crystal, symmetry, system, functional, result, measured
SC16 GaAs, Pa-3, at p = 3 GPa, r2SCAN, unit-cell edge length a 6.869 Å; volumetric mass density 5.929 g/cm^3; average nearest-neighbor distance ⟨dNN⟩ 2.402 Å; minimum distance from As to its nearest neighbors 2.402 Å; longest As–neighbour distance in the first coordination sphere 2.475 Å; relative volume change -3.980 %, "GaAs (zincblende, F-43m) at ambient pressure: density 5.32 g/cm³ (300 K)"
SnSiO4, C222_1, -, PBE, unit-cell edge length a 7.432 Å; lattice parameter b 7.442 Å; c 7.571 Å; volumetric mass density 3.344 g/cm^3; average nearest-neighbor distance ⟨dNN⟩ 1.693 Å, -
cesium silicide (CsSi), I4_1/acd, -, PBEsol, unit-cell edge length a 11.20 Å; c 18.21 Å; volumetric mass density 3.748 g/cm^3; average nearest-neighbor distance ⟨dNN⟩ 3.063 Å; minimum distance from Si to its nearest neighbors 2.425 Å; longest Si–neighbour distance in the first coordination sphere 2.433 Å, -
Sn3SiGe4, P3m1, uniaxially strained by +1% along [0001], PBE, unit-cell edge length a 4.246 Å; c 14.34 Å; volumetric mass density 5.004 g/cm^3; average nearest-neighbor distance ⟨dNN⟩ 2.591 Å; minimum distance from Sn to its nearest neighbors 2.642 Å; longest Sn–neighbour distance in the first coordination sphere 2.778 Å, -
In3AlO6, R3, +2.4% biaxial strain in the (0001) plane, PBE, unit-cell edge length a 5.521 Å; c 13.98 Å; volumetric mass density 6.308 g/cm^3; average nearest-neighbor distance ⟨dNN⟩ 2.042 Å; minimum distance from O to its nearest neighbors 1.961 Å; longest O–neighbour distance in the first coordination sphere 2.333 Å, -
HfZr2GeO8, P-4m2, at p = 8 GPa, PBEsol, unit-cell edge length a 3.477 Å; c 10.30 Å; volumetric mass density 7.489 g/cm^3; average nearest-neighbor distance ⟨dNN⟩ 1.999 Å; minimum distance from Ge to its nearest neighbors 1.952 Å; longest Ge–neighbour distance in the first coordination sphere 1.952 Å, -
Ba2SrTi3O9, Cmmm, -3% biaxial strain in the (001) plane, PBEsol, unit-cell edge length a 5.424 Å; lattice parameter b 16.25 Å; c 4.037 Å; volumetric mass density 6.066 g/cm^3; average nearest-neighbor distance ⟨dNN⟩ 2.088 Å; minimum distance from O to its nearest neighbors 1.904 Å, -
CdTiPAs, R3m, +2% biaxial strain in the (0001) plane, PBEsol, unit-cell edge length a 4.281 Å; c 18.35 Å; volumetric mass density 4.554 g/cm^3; average nearest-neighbor distance ⟨dNN⟩ 2.401 Å; minimum distance from As to its nearest neighbors 2.525 Å; longest As–neighbour distance in the first coordination sphere 2.732 Å, -
TaMo3S6Se2, Pm, -, PBE+D3(BJ), unit-cell edge length a 5.574 Å; lattice parameter b 3.220 Å; c 12.20 Å; volumetric mass density 6.213 g/cm^3; average nearest-neighbor distance ⟨dNN⟩ 2.432 Å; lattice angle β of the conventional cell 90.21 °, -
indium scandium aluminum oxide (InScAl2O6), P2_1/c, -, PBE, unit-cell edge length a 8.511 Å; lattice parameter b 5.137 Å; c 5.158 Å; volumetric mass density 4.569 g/cm^3; average nearest-neighbor distance ⟨dNN⟩ 1.851 Å; lattice angle β of the conventional cell 93.28 °, -
Ge3Si7, R3m, +1.5% biaxial strain in the (0001) plane, PBE, unit-cell edge length a 3.979 Å; c 47.74 Å; volumetric mass density 3.154 g/cm^3; average nearest-neighbor distance ⟨dNN⟩ 2.400 Å; minimum distance from Si to its nearest neighbors 2.366 Å; longest Si–neighbour distance in the first coordination sphere 2.434 Å, -
baddeleyite-type NbNO, P2_1/c, +1.5% equibiaxial strain in (001), PBEsol, unit-cell edge length a 5.027 Å; lattice parameter b 5.091 Å; c 5.123 Å; volumetric mass density 6.338 g/cm^3; average nearest-neighbor distance ⟨dNN⟩ 2.025 Å; minimum distance from Nb to its nearest neighbors 2.011 Å, "NbNO (P21/c): a = 4.97, b = 5.033, c = 5.193 Å (298 K, X-ray diffraction, on the paper's own axes)"
HfNb3Si3Ge, Pm, -, PBE, unit-cell edge length a 5.126 Å; lattice parameter b 3.776 Å; c 6.718 Å; volumetric mass density 7.843 g/cm^3; average nearest-neighbor distance ⟨dNN⟩ 2.548 Å; lattice angle β of the conventional cell 90.46 °, -
aluminum gallium phosphide (AlGa2P3), I-4m2, -, PBEsol, unit-cell edge length a 3.855 Å; c 16.33 Å; volumetric mass density 3.548 g/cm^3; average nearest-neighbor distance ⟨dNN⟩ 2.359 Å, -
W-Ru compound WRu3, P6_3/mmc, -, PBEsol, unit-cell edge length a 5.446 Å; c 4.325 Å; volumetric mass density 14.56 g/cm^3; average nearest-neighbor distance ⟨dNN⟩ 2.673 Å, -
LiRuIn2, Fm-3m, -, PBEsol, unit-cell edge length a 6.426 Å; volumetric mass density 8.450 g/cm^3; average nearest-neighbor distance ⟨dNN⟩ 2.783 Å; minimum distance from Li to its nearest neighbors 2.783 Å; longest Li–neighbour distance in the first coordination sphere 2.783 Å, a = 6.439 Å (diffraction)